Simulation summary

DFT (PBE) gives spinel ZnCr2S4 (-1% uniaxial strain parallel to [001]) (remark: without LO-TO splitting) a highest-frequency Γ mode without LO–TO splitting of 368 1/cm.
DFT (PBE) gives tetragonal WSi2 (I4/mmm) (ε = -3.6% along [001], all other strain components zero) (remark: without LO-TO splitting) a highest-frequency Γ mode without LO–TO splitting of 494 1/cm. In experiments on WSi2 (I4/mmm), the highest zone-centre phonon is 450 cm⁻¹ (film, Raman scattering).
DFT (PBEsol) predicts that Hf3ZrO8 (P-42m) (remark: without LO-TO splitting) has a highest-frequency Γ mode without LO–TO splitting of 711 1/cm.
DFT (PBE) predicts that a sheet of HfSTe (+1.2% biaxial strain in its plane) (remark: without LO-TO splitting) has a highest-frequency Γ mode without LO–TO splitting of 276 1/cm.
DFT (PBE) predicts that K2Ca2AsBi (P4mm) (remark: without LO-TO splitting) has a highest-frequency Γ mode without LO–TO splitting of 198 1/cm.
r2SCAN meta-GGA predicts that LaIr3Si2 (P6/mmm) (remark: without LO-TO splitting) has a highest-frequency Γ mode without LO–TO splitting of 426 1/cm.
r2SCAN meta-GGA predicts that SrZn2P2 (P-3m1) (remark: without LO-TO splitting) has a highest-frequency Γ mode without LO–TO splitting of 303 1/cm. Measurements on SrZn2P2 (P-3m1) find a highest zone-centre phonon of 313 cm⁻¹ (film, Raman).
DFT (PBEsol) gives K2MgH4 (I4/mmm) (+3.6% equibiaxial strain in (001), other strain components zero) (remark: without LO-TO splitting) a highest-frequency Γ mode without LO–TO splitting of 1031 1/cm.
r2SCAN meta-GGA gives Ga4PAs3 (Amm2) (-3% biaxial strain parallel to (001)) (remark: without LO-TO splitting) a highest-frequency Γ mode without LO–TO splitting of 360 1/cm.
PET-OMat-S (machine-learned potential) gives Sc2AlN3 (Imm2) (remark: without LO-TO splitting) a highest-frequency Γ mode without LO–TO splitting of 630 1/cm.
SevenNet-l3i5 (machine-learned potential) gives PtCoSi4 (P4/mmm) (remark: without LO-TO splitting) a highest-frequency Γ mode without LO–TO splitting of 361 1/cm.
DFT-LDA gives a sheet of GeTe (remark: without LO-TO splitting) a highest-frequency Γ mode without LO–TO splitting of 194 1/cm.